## CoFe in R-3m, at the lattice parameters of FePt
LDA (VWN) results
net magnetization: 2.2 Bohr magnetons per atom
lab value: unstrained Fe0.5Co0.5 (Pm-3m): saturation moment per atom 2.42 μB (magnetization)

## Zn3Cd2Te2O3 in P1
DFT-PBEsol results
bulk modulus B: 80 GPa